Simulation summary

compound  symmetry  case  experiment  theory  remark  result
Ru2NiSn  P4/mmm  -  -  DFT (PBEsol)  -  density of states N(E) averaged over approximately EF ± 0.2 eV 0.727 states/eV per atom; ⟨vF⟩ 3.413 10⁵ m/s; GH 106.5 GPa; E_VRH 277.5 GPa; elastic modulus C11 417.7 GPa; elastic modulus C12 80.05 GPa
CrPSiO  Pmc21  moments alternating up-down-up-down  -  DFT (PBEsol)  doubtful  E − E(FM start) -209.1 meV per Cr atom
HfNa2Cl4Br2  C2/m  -  -  hybrid DFT (HSE06)  doubtful  effective mass of electrons 2.30 mₑ
K2CaSe2  P-3m1  under biaxial strain of +1.6% in the (10-10) plane  -  MS0  -  ΔE vs. the undeformed cell 1.588 meV per atom; mean in-plane stress σ∥ (positive = tensile) 0.520 GPa
Al2Au2Ba  P4/nmm  -  -  DFT (PBEsol)  -  density of states N(E) averaged over approximately EF ± 0.2 eV 0.597 states/eV per atom
InRh2Ti2  P4/mbm  -  -  DFT (PBEsol)  -  E_form -0.64 eV per atom
TaScN2O  Fmmm  -  -  DFT (PBEsol)  -  volume 11.5 Å³/atom
Co3V2  Cmcm  -  -  DFT (r2SCAN)  -  bulk modulus K 242 GPa
SnCdP2  P-4m2  -  SnCdP2 (I-42d): band gap 1.17 eV  r2SCAN0  -  theoretical lowest direct band-gap energy E_dir 1.516 eV; median optical excitation energy 5.389 eV
BiAu2Se  R-3m  -  -  rVV10  doubtful: it includes the strain energy of another functional's geometry  E_form 0.04 eV per atom
PdCa4S6  R-3c  -  -  SevenNet-l3i5+D3(BJ) (machine-learned potential)  -  E_form -1.65 eV per atom
CuYO3  Pm-3m  -  -  DFT (r2SCAN)  -  volume 10.5 Å³/atom
gamma-PdCl2  P21/c  -  -  r2SCAN+rVV10  -  bulk modulus K 28 GPa
InPd2Sr  R-3m  -  -  DFT (r2SCAN)  -  crystal density 7.152 g/cm³; average nearest-neighbor distance ⟨dNN⟩ 2.810 Å; unit-cell edge length a 4.636 Å; lattice constant c 15.54 Å; smallest separation between any palladium atom and another atom 2.721 Å
NiGeO3  Cmcm  -  -  DFT (r2SCAN)  -  volume 9.4 Å³/atom
Ga2ZnW  I-4m2  -  -  hybrid DFT (HSE06)  doubtful: it includes the strain energy of another functional's geometry  E_form 0.03 eV per atom